DFT results

compound & space group & case & functional & remark & result & lab value \\
\hline
Ba1 C1 S1 Si1 & - & two-dimensional (2D) nanosheet, on the lattice of PbSiCS & HSE & - & computed band gap 0.24 eV & - \\
Al1 In1 O3 & R3c & - & PW91 & doubtful: it includes the strain energy of another functional's geometry & formation energy -2.25 eV/atom & - \\
Os2 Si3 & Pbcn & +3% biaxial strain in the (001) plane & PBE0@PBE & - & computed smallest direct gap 2.561 eV & unstrained Os2 Si3 (Pbcn): band gap = 2.3 eV (direct, approximate) \\
HfNiSi2 & Pmn21 & +0.5% biaxial strain in the (001) plane & GGA-PBEsol & - & computed band gap 0.00 eV & - \\
P2 Zn3 & Pn-3m & - & SevenNet-0 (machine-learned potential) & - & formation energy -0.05 eV/atom & P2 Zn3 (tetragonal, P42/nmc): formation enthalpy = -0.3296 eV/atom (298 K) \\
51R-SiC & - & - & GGA-PBE & - & formation energy -0.27 eV/atom & SiC (cubic, beta, F-43m): formation enthalpy = -65.3 kJ/mol, or -0.338 eV/atom (298.15 K) \\
As1 Ga1 In1 P1 & P3m1 & +2.4% biaxial strain in the (0001) plane & GFN1-xTB (tight binding) & - & energy relative to the unstrained cell 10.31 meV/atom; mean in-plane stress, positive in tension 2.717 GPa & - \\
Hf1 O6 Pb1 Sn1 Sr1 & Pmmm & at 9 GPa & MACE-MPA-0 (machine-learned potential) & - & volume 13.4 Å³/atom & - \\
Al1 Cu1 & Pmmn & +2.4% biaxial strain in the (010) plane & GGA-PBE & - & volume 14.0 Å³/atom & unstrained Al1 Cu1 (C2/m): volume = 14.03 Å³/atom (diffraction) \\
cubic perovskite SrRuO3 & - & - & LDA & - & density of states within about 0.2 eV of the Fermi level 0.729 states/eV per atom; spin polarisation near the Fermi level 10.87 %; largest spin moment on one atom 0.744 μB & SrRuO3 (perovskite, Pnma): ordered moment = 1.4 μB (for Ru, neutron diffraction) \\
InGaS2 & P4/mmm & - & LDA & - & bulk modulus 77 GPa & - \\
SnSSe & - & sheet & HSE & - & computed smallest direct gap 1.382 eV & - \\
Ba3 O9 Ti2 Zr1 & Amm2 & - & TPSS & - & formation energy -3.26 eV/atom & - \\
Ga1 N2 Y1 & P-4m2 & - & GGA-PBE & - & volume 15.0 Å³/atom & - \\
HfTiBr8 & P2 & - & PET-MAD-S 1.6+D3(BJ) (machine-learned potential) & - & shear modulus (Hill average) 7.88 GPa; Young's modulus (Hill average) 19.66 GPa & - \\
Fe1 N1 Ni1 & P4/mmm & - & GGA-PBE & - & density of states within about 0.2 eV of the Fermi level 0.743 states/eV per atom; mean Fermi velocity 2.663 10⁵ m/s; spin polarisation near the Fermi level -12.26 %; largest spin moment on one atom 2.253 μB & - \\
Nd2CuO4 & I4/mmm & - & GGA-PBEsol & - & density of states within about 0.2 eV of the Fermi level 1.634 states/eV per atom; spin polarisation near the Fermi level 95.44 %; largest spin moment on one atom 2.721 μB & ordered moment = 1.3 μB (for Nd, roughly, at 0.4 K, by neutron scattering, on a single crystal) \\
beta-Ge3N4 & - & -3% biaxial strain in the (0001) plane & GGA-PBEsol & - & computed smallest direct gap 2.437 eV & - \\
Ba2 Cr1 Mn1 O6 & P-3m1 & - & PW91 & - & magnetic moment 0.36 μB/atom & - \\
Mg1 O3 Zn2 & C2/m & C2/m order with 44% unlike pairs & rigid-ion Morse (force field) & - & energy relative to the C2/m order with 50% unlike pairs -0.539 meV/atom & - \\
F2 Hf1 N2 Zr1 & P-4m2 & +2% uniaxial strain along [110] & GW (G0W0 from PBE) & - & computed smallest direct gap 4.829 eV & - \\
WC-type TaAs & - & - & PET-OMat-S (machine-learned potential) & - & shear modulus (Hill average) 100.7 GPa; Young's modulus (Hill average) 251.9 GPa; elastic constant C11 235.8 GPa; elastic constant C12 101.4 GPa; elastic constant C13 137.0 GPa; elastic constant C33 326.9 GPa & - \\
Na14MnNiO9 & P3 & - & r²SCAN & - & largest spin moment on one atom 4.380 μB & - \\
Sb3InSe2Te4 & - & sheet, +1.5% uniaxial strain in its plane, at right angles to a shortest lattice vector, other dimensions held & LDA & doubtful & electron affinity 4.83 eV & - \\